Simulation summary

optB88-vdW run on titanium (Ti) in P6/mmm, No. 191, +1.5% uniaxial strain along [0001] finished: cell volume per atom = 16.9 Å³/atom; vs experiment: unstrained Ti (P63/mmc): volume 17.64 Å³/atom (diffraction)
rVV10 run on Sn3PtS3Se5 in P3m1, No. 156 finished: cell volume per atom = 24.3 Å³/atom